First-principles data

With GW (G0W0 from PBE), we obtain for ordered Ga₀.₅Al₀.₅N (P3m1, No. 156) ((0001) in-plane biaxial strain of +1%) a computed lowest direct bandgap of 3.825 eV.
Calculations on 3C-SiC (F-43m) with HSE06@PBE yield a computed lowest direct bandgap of 5.763 eV. Experiment gives it a smallest direct gap of 6.0 eV (cubic, 300 K).
With HSE06, we obtain for TaVO₅ (C2/m, No. 12) a computed lowest direct bandgap of 2.466 eV.
With HSEsol, we obtain for Zn5S4Se (I-4m2) (+1.2% biaxial strain in the (001) plane) a computed lowest direct bandgap of 2.922 eV.
With GLLB-SC, we obtain for ordered Ge₀.₂₅Si₀.₇₅ (P2/m, No. 10) (+1% uniaxial deformation along [100], cell otherwise fixed) a computed lowest direct bandgap of 0.776 eV.
Calculations on Al₃P₂As (P3m1, No. 156) (with the lattice vectors of Ga₃P₂As) with GW (G0W0 from LDA) yield a computed lowest direct bandgap of 2.932 eV.
Calculations on rhombohedral BTO with GW (G0W0 from PBE) yield a computed lowest direct bandgap of 4.655 eV. In the lab, BaTiO3 (tetragonal, P4mm) shows a smallest direct gap of 3.05 eV (single crystal, 298 K, from k^2 extrapolation, optical absorption edge).
Calculations on a 2D sheet of Sb₈Se₆Te₅S with HSE06@PBE yield a computed lowest direct bandgap of 1.026 eV.
With GW (G0W0 from PBE), we obtain for half-Heusler ScNiBi ((001) in-plane biaxial strain of -1.6%) a computed lowest direct bandgap of 0.914 eV.
Calculations on ordered Hg₀.₂Cd₀.₈Te (I-4, No. 82) (with the lattice vectors of HgZn₄Te₅) with PBE yield a computed lowest direct bandgap of 0.904 eV. Experiment gives unstrained Hg0.2Cd0.8Te (alloy, F-43m) a band gap of 1.05 eV (300 K, optical transmission).
Calculations on marcasite FeS2 (Pnnm) (+1.6% uniaxial strain along [001], other dimensions held) with GW (G0W0 from PBE) yield a computed lowest direct bandgap of 1.018 eV.
With rSCAN, we obtain for KTaO3 (Pm-3m) (-1.6% biaxial strain in the (001) plane) a computed lowest direct bandgap of 2.890 eV. Experiment gives unstrained KTaO3 (Pm-3m) a smallest direct gap of 4.15 eV (295 K, spectroscopic ellipsometry).
With HSE06@PBE, we obtain for GeSi2O6 (C222) (+1.6% biaxial strain in the (001) plane) a computed lowest direct bandgap of 6.640 eV.
Calculations on CaPbS2 (R-3m) with HSE06 yield a computed lowest direct bandgap of 2.397 eV.
With r2SCAN+D4, we obtain for beta-indium monoselenide (P6₃/mmc, No. 194) ((0001) in-plane biaxial strain of +0.8%) a computed lowest direct bandgap of 0.728 eV. Measurements on InSe (P63/mmc) find a band gap of 1.34 eV (as the energy of the lowest free exciton, at 17 K, by optical absorption, on a single crystal).
With HSE06@PBE, we obtain for GeHf2N4 (P21/m) a computed lowest direct bandgap of 2.821 eV.
With PBEsol, we obtain for MgZnSi2N4 (Pc) (+1.2% uniaxial strain along [010]) a computed lowest direct bandgap of 3.936 eV.
Calculations on hexagonal Ge₂Bi₂Te₅ (P-3m1, No. 164) ((0001) in-plane biaxial strain of -1%) with r2SCAN+rVV10 yield a computed lowest direct bandgap of 0.790 eV.
Calculations on Hf3ZrSe8 (C2/m) with HSE06@PBE (remark: doubtful: the step to a band edge, which was taken from another method's bands, may not hold here) yield a computed lowest direct bandgap of 1.089 eV.
Calculations on ScInC₃N₆ (R3c, No. 161) with LDA yield a computed lowest direct bandgap of 2.613 eV.
Calculations on lonsdaleite germanium (P = 3 GPa) with HSE06 yield a computed lowest direct bandgap of 0.433 eV.
Calculations on Sr₂TiSnO₆ (I4/m, No. 87) (under uniaxial strain of +0.8% in the [100] direction) with r2SCANh yield a computed lowest direct bandgap of 4.420 eV.
Calculations on SnGe₂Si₃N₈ (Pm, No. 6) (under uniaxial strain of +2% in the [001] direction) with HSE06@PBE yield a computed lowest direct bandgap of 3.635 eV.
Calculations on alpha-molybdenum ditelluride (biaxially strained by +2% in the (0001) plane, cell otherwise fixed) with GW (G0W0 from PBE) yield a computed lowest direct bandgap of 1.165 eV. As measured, unstrained MoTe2 (P63/mmc) has a smallest direct gap of 1.06 eV (spectroscopic ellipsometry).